Calculations on VCrB2 (Amm2, no. 38) ((001)-plane biaxial strain: +2.25%) with DFT-PBEsol yield a volume of 9 Å³/atom.

With PET-OMat-S (machine-learned potential), we obtain for Pd5Ag2S (I4mm) a volume of 16 Å³/atom.

With PET-MAD-S 1.6 (machine-learned potential), we obtain for Ba7As3N2 (I4/mmm) a volume of 32 Å³/atom.

Calculations on Ge3SnC6 (R3m) with GFN1-xTB (tight binding) yield a volume of 11 Å³/atom.

Calculations on Ir2Co2NiAl5 (C2/m, no. 12) with PET-OMat-S (machine-learned potential) yield a volume of 13 Å³/atom.

Calculations on Ge5C7 (Cm, no. 8) ((001)-plane biaxial strain: -2.4%) with DFT-r2SCAN yield a volume of 11 Å³/atom.

Calculations on Cs3Ag2I (P4/mmm, no. 123) (+3% [100] uniaxial strain) with DFT-HSE06 yield a volume of 50 Å³/atom.

With DFT-PBEsol, we obtain for gold ((111)-plane biaxial strain: -1.5%) a volume of 17 Å³/atom. Experiment gives unstrained Au (Fm-3m) a volume of 16.96 Å³/atom (diffraction).